Calculated properties

VCo$_{6}$Be$_{16}$ in #227 / r2SCAN / average volume per atom 9.1 Å3/atom
Ag$_{3}$NbO$_{4}$ in #13 / r2SCAN / calculated E$_{g}$ 0.89 eV
Rb$_{2}$Li$_{14}$Pb$_{3}$O$_{14}$ in #71 / r2SCAN / r2SCAN high-frequency relative permittivity 3.47
Ba$_{2}$YAlSe$_{5}$ in #11 / HSE06 / calculated smallest direct gap 1.87 eV
Co$_{3}$Fe$_{6}$Ga$_{3}$O$_{16}$ in #6 / r²SCAN+U / net spin moment 0.29 μB per atom
L12 Fe$_{3}$Ga in #221 / r2SCAN / density ρ 8.15 g/cm³ / energy relative to competing phases -26 meV per atom / cohesive energy (E$_{coh}$) 4.33 eV atom⁻¹ / density of states at the Fermi energy 0.39 per eV per atom
BaZnGe in #194 / PBE / E$_{f}$ -0.51 eV atom⁻¹
BaCoF$_{4}$ in #88 / r²SCAN+U / average volume per atom 16.7 Å3/atom [experiment: BaCoF4 (Cmc21): volume 15.11 Å³/atom (296 K, diffraction)]
SrBr$_{2}$ (strontium dibromide) in #12 / AFQMC on the volume (against r²SCAN) / auxiliary-field quantum Monte Carlo correction to the volume -4.3 %
BePO$_{3}$F in #146, compare: mixture / PBE / volume per atom (PBE) 18.06 Å3/atom / GGA-PBE formation energy E$_{form}$ -2.523 eV atom⁻¹
Ir$_{2}$RuSi in #62 / r2SCAN / E$_{f}$ -0.30 eV atom⁻¹
RbAlW$_{2}$O$_{8}$ (rubidium aluminium tungstate) in #2 / r2SCAN / E$_{f}$ -2.57 eV atom⁻¹
Li7Nd2Te6 in R3m / r2SCAN (remark: 4f moments left out) / net spin moment 0.00 μB per atom
PtXeF6 in P-1 / r2SCAN / E$_{f}$ -1.11 eV atom⁻¹
CsKCdO$_{2}$ in #62 / DD-r²SCANH with spin-orbit coupling / DD-r2SCANH minimum direct gap minus fundamental gap 0.06 eV
KCuCoF7 in Pc / r²SCAN+U / E$_{f}$ -2.18 eV atom⁻¹
KCdAs in #129 / HSE06 / calculated smallest direct gap 0.89 eV
Y$_{2}$MgBe$_{4}$S in #166 / r2SCAN / net spin moment 0.00 μB per atom
BaCuVSe$_{4}$ in #85 / r²SCAN+rVV10 / net spin moment 0.00 μB per atom
BaSrHgSn in #216 / r²SCAN with spin-orbit coupling / VBM spin splitting (r2SCAN) 30 meV / r2SCAN spin splitting at the conduction band minimum 119 meV / r2SCAN Rashba coefficient α$_{R}$ at the CBM 2.97 eV Å / single-axis share of the spin texture at the conduction band minimum in r²SCAN 50 % / overall single-axis fraction of the CBM spin texture (r2SCAN) 33 %
Li$_{4}$Ni$_{3}$ScO$_{8}$ in #166 / r2SCAN / maximum local magnetic moment 0.84 μ_B / μ_0M_s 0.25 T / E(lowest non-FM order) − E(FM) 8 meV per magnetic atom
Nb$_{3}$Mn$_{3}$Ge$_{2}$Sb in #189 / PBE / density ρ 8.25 g/cm³ / energy relative to competing phases 92 meV per atom / cohesive energy (E$_{coh}$) 4.99 eV atom⁻¹ / density of states at the Fermi energy 0.59 per eV per atom
Co$_{2}$N (dicobalt nitride) in #58 / r²SCAN+rVV10 / net spin moment 0.00 μB per atom
Mg$_{3}$SiS$_{4}$Br$_{2}$ in #4 / r2SCAN / E$_{f}$ -1.42 eV atom⁻¹
CaBiO2Cl in I4mm / HSE06+D3 / E$_{f}$ -2.14 eV atom⁻¹
MgTa$_{2}$S$_{4}$ in #58 / HSE06 / calculated smallest direct gap 1.38 eV
Ba$_{2}$CoRuO$_{6}$ in #186 / r2SCAN / calculated smallest direct gap 1.12 eV
BaAcScHfO$_{6}$ in #146 / r2SCAN / average volume per atom 14.2 Å3/atom
LiAgF$_{4}$ in #12, along: 0 0 1 / r2SCAN / peak tensile stress σ$_{max}$ of the ideal crystal 4.7 GPa / ε at σ$_{max}$ in tension 20 %
Ta$_{4}$Fe$_{5}$Si$_{3}$ in #38, no spin / PBE / average volume per atom 13.0 Å3/atom
Cs$_{2}$K$_{2}$AuSb in #187 / r²SCAN+rVV10 / average volume per atom 39.7 Å3/atom
AgSb$_{2}$F$_{12}$ (silver(II) hexafluoroantimonate) in #2 / r²SCAN+rVV10 / average volume per atom 13.7 Å3/atom [experiment: volume 14.65 Å³/atom (diffraction)]